| Crystal | Symmetry | System | Theory | Remark | Result | measured |
|---|---|---|---|---|---|---|
| SiCO4 | C2221, no. 20 | N_{O} defect (site 1 of 2), 6.25% N | PBE+D3(BJ) | - | total spin magnetic moment of the cell 1 μ_B; largest atomic spin magnetic moment 0.294 μ_B | - |
| CdCl2 | R-3m, no. 166 | - | r2SCAN+D3(BJ) | - | mean atomic volume 24.8 Å3/atom | volume = 24.94 Å³/atom (diffraction) |
| Al2InPAs2 | I-4m2, no. 119 | - | LDA | doubtful: it includes the strain energy of another functional's geometry | formation energy from the elements -0.40 eV/atom | - |
| zinc-blende CdSe | F-43m | (110) surface, 11.0 Å film | r2SCAN | - | E_vac − E_CBM 4.37 eV | CdSe (hexagonal, P63mc): electron affinity = 4.95 eV |
| NiFeB2 | Pmn21, no. 31 | (010) surface plane, 15.3 Å film | r2SCAN | doubtful: it includes the strain energy of another functional's geometry | surface energy σ 2.63 J/m^2 | - |
| PdTiSi2 | P21/m, no. 11 | (010) surface plane, 5.3 Å film | vdW-DF-cx | - | calculated bandgap 0.00 eV | - |
| Ga2SiO5 | Pnma, no. 62 | - | HSE06@PBE | - | calculated widest band gap in the vicinity of the Fermi level 4.943 eV; calculated energy gap between occupied and unoccupied states 4.943 eV | - |
| SnO | Pmn21, no. 31 | atomically thin sheet, 1 layer | r2SCAN | - | IP 5.69 eV | SnO (P4/nmm): ionisation energy = 4.65 eV (film, p-type, measured in air, photoelectron spectroscopy in air) |
| ZrTe2 | P-3m1, no. 164 | Vac_{Te}⁰ defect, 27-atom cell, Zr-rich | PET-OMAD-S (machine-learned potential) | doubtful: it includes the strain energy of another functional's geometry | energy of formation 1.03 eV | - |
| B2 AgSc | - | - | AM05 | - | calculated bandgap 0.00 eV | - |
| InBNSb | R3m | O substituting for N, 1 in 7 | PBEsol | - | a 3.634 angstrom; c-axis lattice parameter 18.08 angstrom; average distance from the impurity site to its closest neighbour 1.499 angstrom; atomic volume change ΔΩ/Ω0 0.909 % | - |
| ZrHfO4 | P21, no. 4 | Y_{Zr} defect, 1 in 4 | PBE | - | substitution energy E_sub 2.26 eV | - |